Crystal, Space group, System, experiment, Functional, Volume [Å³/atom]
cotunnite strontium difluoride, -, -, SrF2 (Fm-3m): volume 15.54 Å³/atom (diffraction), revPBE+D3(BJ), 15.3
Ru2TaTi, Fm-3m, pressurized to 6 GPa, -, revPBE, 15.2
LaLuO6Ti2, I-42m, -, -, r²SCAN, 11.7
Hf3N8Sn3, R-3m, (11-20) in-plane biaxial strain of -2%, -, PBEsol, 12.8
Ge2SbTa, R3m, (0001) in-plane biaxial strain of +3%, -, PBEsol, 20.9
CoPdSi2, P4mm, -, -, PBEsol, 12.5
Al3CoCuNi, Pm, -, -, PBEsol, 12.0
zinc-blende indium monobismuthide, -, -, InBi (P4/nmm): volume 29.88 Å³/atom (diffraction), SevenNet-0 (machine-learned potential), 40.2
magnesium selenide, P6_3mc, -, -, MACE-MPA-0+D3(BJ) (machine-learned potential), 26.1
AgIn2, I4/mmm, -, AgIn2 (I4/mcm): volume 22.17 Å³/atom (diffraction), PET-MAD-S 1.6 (machine-learned potential), 22.1
TiWSi4, Amm2, -, -, PBE, 14.2
In2SbAlAs4, P3m1, -, -, PBEsol, 27.6
hafnium orthosilicate, Cmmm, -, HfSiO4 (I41/amd): volume 10.73 Å³/atom (diffraction), LDA, 9.9
SnPtS4, P2/m, -, -, PBE+D3(BJ), 20.0
AlLa2O6Ru, P4/mmm, -, -, PET-OMat-S (machine-learned potential), 11.8
NiMo2, P-3m1, -, -, r²SCAN, 14.2